Formula	Space group	System	Method	Remark	Result	experiment
Sr2MgZn	P4/mmm	(110) surface, 13.7 Å film	r²SCAN+SOC	-	electron work function 2.7 eV	-
InMg₅(100)	No. 38	8.1 Å slab	HSE	doubtful	density of states within about 0.2 eV of the Fermi energy 0.303 states/eV per atom	-
Al₄HgSb₄Te	No. 8	-	r²SCAN	-	mean atomic volume 31 Å³ per atom	-
α-quartz silica	-	substitutional Re on the Si site, 1-in-9 replacement	TASK	-	total spin magnetic moment of the cell 0.999 Bohr magnetons	-
Mo4Rh8CoNi3	Cm	-	r²SCAN	-	mean atomic volume 13 Å³ per atom	-
AgAl₄Au₃S₂Te₆	No. 1	-	r²SCAN	doubtful: it includes the strain energy of another functional's geometry	mixing energy relative to Ag₂Al₂STe₃ and Au₂Al₂STe₃ in the P1 structure 6.503 meV atom⁻¹	-
AgAuK₂O₄	No. 38	-	vdW-DF3-opt2	doubtful	hole conductivity effective mass (directional harmonic mean) 2.445 mₑ	-
B20 nickel monosilicide(001)	No. 198	11.2 Å slab	MACE-MPA-0 (machine-learned potential)	-	surface energy per unit area 1.2 J/m2	-
Al₃InLa₂Pd₄	No. 21	neutral Pd vacancy (site 2 of 3), supercell size: 30 atoms, reference: pure elements	r²SCAN	-	defect formation energy 1.7 eV	-
rock-salt CrN	Fm-3m	-	rMS-RPBEl	not the ground state; doubtful	mean atomic volume 9 Å³ per atom	volume 8.92 Å³/atom (diffraction)
Ni3Te2Se4	C2/m	-	HSEsol	-	density of states within about 0.2 eV of the Fermi energy 0.405 states/eV per atom	-
WRu4Al3	I4/mmm	-	optB88-vdW	-	density of states within about 0.4 eV of the Fermi energy 0.364 states/eV per atom	-
PdPtZr₆	No. 139	-	GGA-PBEsol	-	density of states within about 0.2 eV of the Fermi energy 0.761 states/eV per atom; polycrystalline shear modulus in the Voigt-Reuss-Hill approximation 49.70 GPa; isotropic Young's modulus in the Voigt–Reuss–Hill (VRH) scheme 131.6 GPa; elastic stiffness c11 190.6 GPa; elastic stiffness c12 100.4 GPa; elastic stiffness c13 104.7 GPa	-
La₂RuZn₄	No. 129	-	GGA-PBEsol	-	calculated energy gap 0.0 eV	-
Pd₃Pt₁₂Ru	No. 123	substitutional Au on the Pt site (site 4 of 5), 1-in-24 replacement	r²SCAN	-	a 3.923 angstrom; lattice parameter c 15.74 angstrom; mean distance between the dopant and its 12 nearest neighbours 2.788 angstrom; per-atom volume change ΔV/V0 0.448 %	-
Ga3AlNP3	P3m1	-	r²SCAN0	-	calculated maximum gap around the Fermi energy 1.170 eV; calculated energy gap between occupied and unoccupied states 1.170 eV	-
NTi₃Zn	No. 194	-	r²SCAN	-	a 5.683 angstrom; lattice parameter c 4.877 angstrom	-
Co3PtNi2	I41/amd	-	GGA-PBEsol	-	elastic stiffness c13 196.5 GPa; elastic stiffness c33 342.2 GPa; elastic stiffness c44 162.9 GPa; highest spin moment of any atom 1.761 Bohr magnetons; Hill-averaged Poisson ratio 0.292; longitudinal sound speed in the polycrystalline material 5.738 km/s	-
As₅In₆P	No. 146	neutral As vacancy (site 1 of 3), supercell size: 24 atoms, reference: pure elements	LDA	doubtful: it includes the strain energy of another functional's geometry	defect formation energy 2.7 eV	-
GeS₂Se₄Sn₂	-	substitutional Bi on the Sn site in a sheet, 25% Bi substitution	r²SCAN	-	distance between the outermost atomic planes 3.131 angstrom; mean distance between the dopant and its 6 nearest neighbours 2.771 angstrom; change in the in-plane area per atom 1.783 %	-
Ag₂Se₃Sn	No. 43	substitutional Cd on the Ag site (site 1 of 3), 1-in-8 replacement	LDA	doubtful: it includes the strain energy of another functional's geometry	ΔE_sub -0.4 eV	-
InO₂Ti₄Zn	No. 187	substitutional Sn on the Ti site (site 1 of 2), 1-in-16 replacement	GGA-PBEsol	-	ΔE_sub 2.3 eV	-
AgPtY	No. 11	-	LDA	-	calculated energy gap 0.0 eV	-
Mo₂Se₆V	No. 8	neutral Se vacancy (site 5 of 6), 27-atom supercell	r²SCAN+rVV10	-	average outward displacement of the defect's nearest neighbors 0.193 angstrom; largest displacement of a host atom 0.477 angstrom	-
CaMgAuIn	-	(110) film, about 12 Å thick (on the ordered crystal's own axes), with Al for the outermost In	GGA-PBEsol	-	electron work function 3.9 eV	-
As₂BiY₃(101̄0)	No. 164	14.3 Å slab	r²SCAN	-	surface energy per unit area 1.6 J/m2	-
CoNiCu6	R3m	-	r²SCAN	-	E_form 0.0 eV per atom	-
Sc5Fe	C2/m	(100) surface, 10.2 Å film	HSE	-	density of states within about 0.2 eV of the Fermi energy 0.661 states/eV per atom	-
Y2Zr2O7	C2/m	F substituting for O (4-fold site), 1 in 21	GGA-PBEsol	-	total spin magnetic moment of the cell 1 Bohr magnetons; highest spin moment of any atom 0.158 Bohr magnetons	-
La₃PtRh₂Sn₃	No. 157	neutral Sn vacancy, 27-atom supercell	AM05	-	density of states within about 0.4 eV of the Fermi energy 0.583 states/eV per atom	-
Cl₂N₂O₄PdRb₂(100)	No. 64	7.6 Å slab	LDA	-	electron affinity (EA) 3.3 eV	-
PtSiTi	No. 62	neutral interstitial C atom, supercell size: 24 atoms, reference: pure elements	SevenNet-l3i5 (machine-learned potential)	-	defect formation energy 1.8 eV	-